Computed values

Within PET-OMat-S (machine-learned potential), MgHg3S4 (space group P3m1) is found to have a V/N of 26 Å3/atom. Within PET-OMAD-S (machine-learned potential), cubic Ta (space group Pm-3n, No. 223) is found to have a V/N of 18 Å3/atom. Measurements on Ta (P-421m) find a volume of 18.44 Å³/atom (295 K, diffraction). monoclinic PoTe3Cl4 (space group Cm, No. 8) was studied in optPBE-vdW, where its V/N equals 32 Å3/atom. rhombohedral Cu3K3As2 (space group R-3m, No. 166) was studied in LDA, where its V/N equals 22 Å3/atom. tetragonal Ni5PdPtFe (space group P4/mmm, No. 123) was studied in r²SCAN, where its V/N equals 12 Å3/atom. rhombohedral SnRh2Ba (space group R-3m, No. 166) was studied in MACE-MPA-0 (machine-learned potential), where its V/N equals 26 Å3/atom. PdPtBr6 (space group R-3) was studied in SG4, where its V/N equals 24 Å3/atom. Within HSE06+D3(BJ), monoclinic ordered SnS1.75Se0.25 (space group Cm, No. 8) is found to have a V/N of 22 Å3/atom. tetragonal NiBaPF (space group P4/nmm, No. 129) ((001) plane strained biaxially by +1.6%) was studied in BEEF-vdW, where its V/N equals 20 Å3/atom. rhombohedral Mg6CdS7 (space group R3m, No. 160) was studied in HISS, where its V/N equals 23 Å3/atom. Within PBEsol, BaMgOPo (space group P63mc) (+2% biaxial strain in the (0001) plane) is found to have a V/N of 28 Å3/atom. Al3PAsSb (space group Cm) (at 0.5 GPa) was studied in r²SCAN, where its V/N equals 24 Å3/atom. Within PBEsol, hexagonal W (space group P6/mmm, No. 191) is found to have a V/N of 16 Å3/atom. Experiment gives W (Im-3m) a volume of 15.85 Å³/atom (298 K, diffraction). rhombohedral AuCsF6 (space group R-3m, No. 166) ((0001) plane strained biaxially by +0.5%) was studied in PBEsol+D3(BJ), where its V/N equals 18 Å3/atom. PtCdAg2 (space group P-6m2) was studied in LDA, where its V/N equals 16 Å3/atom. Mg2AuGa3 (space group Pmm2) was studied in HSE12+SOC, where its V/N equals 18 Å3/atom. Within PET-OMAD-S (machine-learned potential), tetragonal PbSe2 (space group I4/mcm, No. 140) (uniaxially strained by +0.75% along [100]) is found to have a V/N of 26 Å3/atom. Within PBEsol, cubic NiTaSi (space group F-43m, No. 216) (at 5 GPa) is found to have a V/N of 14 Å3/atom. tetragonal Ga4Sr (space group I4/mmm, No. 139) was studied in r²SCAN, where its V/N equals 21 Å3/atom. Measurements on it find a volume of 21.19 Å³/atom (diffraction). Within EAM (force field), tetragonal AuPd3 (space group I4/mmm, No. 139) (at 2 GPa) is found to have a V/N of 15 Å3/atom. Within rVV10, TiSn3S3Se5 (space group P3m1) (-0.8% uniaxial strain along [1-100]) is found to have a V/N of 25 Å3/atom. Within HSE06, rhombohedral Al3NiNb2 (space group R-3m, No. 166) is found to have a V/N of 15 Å3/atom. Within LDA, rhombohedral LiN3 (space group R-3m, No. 166) is found to have a V/N of 10 Å3/atom. Within PBEsol, rhombohedral WHfLi2O6 (space group R-3, No. 148) is found to have a V/N of 11 Å3/atom. orthorhombic AsF3 (space group Pna21, No. 33) (at 1.5 GPa) was studied in HSE06+D3(BJ), where its V/N equals 15 Å3/atom. monoclinic In2AlTe2S2 (space group Cm, No. 8) was studied in PBEsol, where its V/N equals 25 Å3/atom. Within PBEsol, ScAuS2 (space group R3m) is found to have a V/N of 20 Å3/atom. tetragonal GaMnGe (space group P4/nmm, No. 129) (uniaxially strained by -2.4% along [100]) was studied in HSE06 (remark: doubtful), where its V/N equals 17 Å3/atom. Within PBEsol, rhombohedral Al5In2Sb4As3 (space group R3m, No. 160) (at 2 GPa) is found to have a V/N of 27 Å3/atom. triclinic GaPOS3 (space group P1, No. 1) was studied in LDA, where its V/N equals 20 Å3/atom. Within PET-OMAD-S (machine-learned potential), rhombohedral Sn3NO4F3 (space group R3, No. 146) (at 10 GPa) is found to have a V/N of 13 Å3/atom. tetragonal Ti2ZrN3 (space group P4/nmm, No. 129) was studied in PBEsol, where its V/N equals 10 Å3/atom.